Formula	Space group	lab value	Functional	Result
osmium rhenium oxide Os2ReO6	P4_2/mnm, No. 136	-	r2SCAN	density 11.27 g/cm³; energy above competing phases 116 meV/atom; cohesive energy 5.73 eV/atom; states at Fermi level 0.24 per eV per atom
PdBi	P21/c	-	r2SCAN	formation energy -0.19 eV/atom
potassium silver niobium oxide KAgNb2O6	R3m, No. 160	-	r2SCAN	volume 12.8 Å³/atom
rubidium gold chloride Rb3Au2Cl	P-3m1, No. 164	-	r2SCAN	density 5.71 g/cm³; energy above competing phases 43 meV/atom; cohesive energy 2.65 eV/atom
lutetium magnesium nitride Lu3MgN	Pm-3m, No. 221	-	r2SCAN	density 8.86 g/cm³; energy above competing phases 32 meV/atom; cohesive energy 4.71 eV/atom; states at Fermi level 0.70 per eV per atom
c-Na3SbS4	-	Na3SbS4 (P-421c): volume 23.39 Å³/atom (diffraction)	AFQMC on the volume (with the RPA's size correction and r2SCAN+rVV10's curve)	volume by AFQMC 22.63 Å³ per atom; bulk modulus by AFQMC 27 GPa
Cr2PSe3Br3	Cc, No. 9	-	PBE	volume 26.3 Å³/atom
titanium vanadium boride TiV2B	Cmcm, No. 63	-	PBE	magnetic moment 0.00 μB/atom
vanadium osmium beryllium silicide V4Os2BeSi	P1, No. 1	-	r2SCAN	formation energy -0.44 eV/atom
titanium rhenium boride TiReB	Cmcm, No. 63	-	PBE	magnetic moment 0.00 μB/atom
CsBiFe2O5	P2/c	-	PBE+U	density 6.05 g/cm³
cesium lutetium sulfide CsLuS2	P6_3/mmc, No. 194	-	HSE06	calculated least direct gap 3.88 eV
potassium chromium fluoride KCr2F6	I-4m2, No. 119	-	r2SCAN+U	formation energy -2.96 eV/atom
titanium iron silicide Ti2FeSi2	P4/mbm, No. 127	-	r2SCAN	formation energy -0.67 eV/atom
Be3H4Cl2	P1, No. 1	-	HSE06	calculated band gap 6.61 eV
ZrGeTe3	Pnma, No. 62	-	r2SCAN+D4	volume 32.3 Å³/atom